DFT-r2SCAN gives Ni1 S8 Zr4 [P3m1, #156] a cell volume per atom of 20.9 Å3/atom.

r2SCAN+rVV10 predicts that F3 O4 Rb1 Ru2 [C2, #5] has a cell volume per atom of 14.2 Å3/atom.

DFT-r2SCAN predicts that B2 Mo3 Si4 Ti9 [P-62m, #189] has a cell volume per atom of 14.3 Å3/atom.

DFT-r2SCAN predicts that As2 Ba1 Pt2 [I4/mmm, #139] has a cell volume per atom of 21.0 Å3/atom.

DFT-PBE predicts that double perovskite barium gadolinium niobate [I4/m, #87] has a cell volume per atom of 15.6 Å3/atom. When it is measured, the volume is 15.33 Å³/atom (diffraction).

DFT-r2SCAN predicts that orthorhombic gadolinium fluoride has a cell volume per atom of 12.6 Å3/atom.

DFT-r2SCAN gives Li11 Rh3 Sm2 [P4/mmm, #123] a cell volume per atom of 19.5 Å3/atom.

r2SCAN+rVV10 gives zirconium monobromide (ZrBr) [P3m1, #156] a cell volume per atom of 24.8 Å3/atom. As measured, ZrBr (R-3m) has a volume of 24.86 Å³/atom (diffraction).